DFT results

Compound & Symmetry & Case & Theory & Remark & Result & measured \\
\hline
HfZrSi2 & Pmc21 & (010) surface, 15.9 Å film & PBEsol & - & work function 3.9 eV & - \\
tetragonal Co2ZrSi2(100) slab & I4/mmm & 3.7 Å slab & PBEsol & - & surface energy 2.7 J/m2 & - \\
tetragonal Fe2As(001) slab & P4/nmm & 5.8 Å slab & r2SCAN & - & net magnetic moment 1.8 μB/atom & - \\
rock-salt HfC & Fm-3m & (110) surface, 8.2 Å film & r2SCAN & - & work function 3.7 eV & HfC (Fm-3m): work function 4.63 eV \\
tetragonal PtPdSi(100) slab & I-4m2 & 8.1 Å slab & vdW-DF-cx & - & density of states within about 0.2 eV of the Fermi level 0.423 states/eV per atom & - \\
rhombohedral BiAsSe2Te & R3m & nanosheet, number of layers: 1 & PBE+D3(BJ) & doubtful & electron affinity 4.8 eV & - \\
LiMg2Pt & R-3m & neutral Mg-on-Pt antisite, under +2% of biaxial strain in the (111) plane, 32-atom cell, from the pure elements & WC & - & formation energy 2.6 eV & - \\
epsilon-Au3In & - & - & PBEsol & - & volume 18 Å³/atom & volume 17.98 Å³/atom (diffraction) \\
ZrTi3Si4 & Pm & neutral Ti vacancy (site 2 of 3), 32-atom cell, from the pure elements & LDA & doubtful: it includes the strain energy of another functional's geometry & formation energy 3.5 eV & - \\
AgHF2 & R-3m & (11-20) surface, 5.5 Å film & HSE06@PBE & - & electron affinity 3.5 eV & - \\
orthorhombic PtSn4(001) slab & Ccce & 13.1 Å slab & LDA (VWN) & - & density of states within about 0.2 eV of the Fermi level 0.493 states/eV per atom & - \\
Cd5S3Se2 & R3m & Sb substituting for Se (site 1 of 2), 12.5% Sb & r2SCAN & doubtful: the moment doesn't fit the electron count, so bands are partly filled on this k-mesh & computed widest gap near the Fermi level 0.213 eV; computed gap between filled and empty levels 0.000 eV & - \\
HfZrO4 & I41/a & - & PBEsol & - & energy of mixing from HfO2 and ZrO2 in the P42/nmc structure -0.070 meV/atom & - \\
trigonal TaMoS2Se2 & P3m1 & Bi replacing Se (next to 3 Mo), on 1 of 8 sublattice sites & PBE & doubtful: it includes the strain energy of another functional's geometry & substitution energy 2.1 eV & - \\
La2TiMoN4 & P-6m2 & neutral Ti-on-Mo antisite, 32-atom cell & LDA & - & density of states within about 0.4 eV of the Fermi level 0.238 states/eV per atom & - \\
monoclinic ordered In0.75Ga0.25Se0.75S0.25 & Pm & nanosheet, layer count 3 & r2SCAN & doubtful & ionization energy 5.5 eV & - \\
rhombohedral Mg2Sn2As3(11-20) slab & R3m & 6.1 Å slab & PBEsol & doubtful: it includes the strain energy of another functional's geometry & surface energy 0.6 J/m2 & - \\
NiIn2O4 & Fd-3m & - & PBEsol & - & density of states within about 0.4 eV of the Fermi level 0.429 states/eV per atom; spin polarisation near the Fermi level -99.09 %; largest spin moment on one atom 1.557 μB & - \\
orthorhombic ordered PdSi0.5Ge0.5(010) slab & Pmc21 & 12.3 Å slab & r2SCAN & - & work function 4.3 eV & - \\
monoclinic ordered Al1.5Ga0.5O3 & Cm & - & PBEsol & - & energy of mixing from Al2O3 and Ga2O3 in the C2/m structure -3.293 meV/atom & - \\
Nb6PbSi & Pm-3 & - & PBE & - & bulk modulus 165 GPa & - \\
rutile VO2 & P42/mnm & - & PBE & - & lattice constant a 4.580 Å; lattice constant c 2.839 Å; density 4.626 g/cm³; mean distance to the nearest neighbour 1.921 Å; shortest distance between two atoms 1.921 Å & a = 4.555, c = 2.851 Å (rutile, metallic phase, above 340 K transition), density 4.67 g/cm³ (rutile) \\
monoclinic MoCrSi2 & P21 & - & SevenNet-0 (machine-learned potential) & - & bulk modulus 177 GPa & - \\
C14 SrMg2(10-10) slab & - & 16.7 Å slab & PBE & doubtful: it includes the strain energy of another functional's geometry & surface energy 0.5 J/m2 & - \\
trigonal ordered In0.5Ga0.5Se & P3m1 & nanosheet, number of layers: 1 & PBEsol+D3 & doubtful & electron affinity 4.3 eV & - \\
SnO2 & - & P replacing O in a sheet, 7.14% P substitution & HSE06@PBE & doubtful & electron affinity 6.4 eV & - \\
orthorhombic Li7Pb2 & Cmmm & - & r2SCAN & - & density of states within about 0.4 eV of the Fermi level 0.170 states/eV per atom & - \\
tetradymite-type Sb2SeTe2 & R-3m & nanosheet, number of layers: 1 & HSE06 & - & electron affinity 4.1 eV & - \\
orthorhombic Hf3Ge3N8 & Imm2 & C replacing N (next to 2 Ge and 2 Hf), 12.5% C substitution & r2SCAN & - & lattice constant a 6.016 Å; lattice constant b 6.255 Å; lattice constant c 9.148 Å; mean distance from the doped site to its 4 nearest neighbours 2.145 Å; change in volume per atom 2.595 % & - \\
CoFe & - & (010) film, about 12 Å thick ({110} on the underlying cubic axes) & LDA & - & net magnetic moment 2.1 μB/atom & - \\
Cd3HgZnTe5 & P1 & - & LDA & doubtful: it includes the strain energy of another functional's geometry & formation energy -0.3 eV/atom & - \\
trigonal ordered Ge0.875Si0.125 & P3m1 & Ga replacing Ge (site 2 of 7), 14.3% Ga substitution & B3LYP & doubtful & net spin moment of the cell 0.125 μB; largest spin moment on one atom 0.048 μB & - \\